{"formula": "cubic LaMn7O12", "case": "transition: Curie", "xc": "PBE linear response", "Curie-Weiss temperature by linear response [K]": -143}
{"formula": "tetragonal KMnGaAs2", "sg": "I-4m2", "case": "transition: Néel", "xc": "PBE+U linear response", "Curie-Weiss temperature by linear response [K]": -335, "magnon bandwidth by linear response [meV]": 57, "magnon speed by linear response [km/s]": 22.7}
{"formula": "rhombohedral Ba2TiReO6", "sg": "R-3m", "case": "transition: Néel", "xc": "r2SCAN linear response", "Curie-Weiss temperature by linear response [K]": -1364, "magnon bandwidth by linear response [meV]": 196, "magnon speed by linear response [km/s]": 77.4}
{"formula": "KCoO2", "sg": "I-42d", "case": "transition: Néel", "xc": "PBE+U linear response", "Curie-Weiss temperature by linear response [K]": -1016, "magnon bandwidth by linear response [meV]": 161, "magnon speed by linear response [km/s]": 48.1}
{"formula": "tetragonal LaCrThN4", "sg": "I4mm", "xc": "r2SCAN linear response", "Curie-Weiss temperature by linear response [K]": 461}
{"formula": "Ba2MnTeO6", "sg": "Fm-3m", "case": "transition: Néel", "xc": "r2SCAN linear response", "Curie-Weiss temperature by linear response [K]": -234, "magnon bandwidth by linear response [meV]": 18, "magnon speed by linear response [km/s]": 11.3, "expt.": "Curie-Weiss temperature = -168 K (from the magnetic susceptibility, on a powder)"}
{"formula": "12R-BaFeO3", "sg": "R-3m", "case": "transition: Curie", "xc": "r2SCAN linear response", "Curie-Weiss temperature by linear response [K]": -582}
{"formula": "Th2Co9Ni8", "sg": "R-3m", "case": "transition: Curie", "xc": "r2SCAN linear response", "Curie-Weiss temperature by linear response [K]": 2113, "magnon bandwidth by linear response [meV]": 859, "spin-wave stiffness by linear response [meV Å²]": 717}
{"formula": "monoclinic Rb2MnTiCl6", "sg": "C2/m", "case": "transition: Néel", "xc": "r2SCAN linear response", "Curie-Weiss temperature by linear response [K]": -239, "magnon bandwidth by linear response [meV]": 125}
{"formula": "cubic KNiCrF6", "sg": "F-43m", "case": "transition: Curie", "xc": "PBE+U linear response", "Curie-Weiss temperature by linear response [K]": 163, "magnon bandwidth by linear response [meV]": 80, "spin-wave stiffness by linear response [meV Å²]": 89}
{"formula": "AgMnTe2", "sg": "I-42d", "case": "transition: Curie", "xc": "PBE linear response", "Curie-Weiss temperature by linear response [K]": 457, "magnon bandwidth by linear response [meV]": 83}
{"formula": "trigonal TiTc2O6", "sg": "P-31m", "xc": "r2SCAN linear response", "Curie-Weiss temperature by linear response [K]": -2171}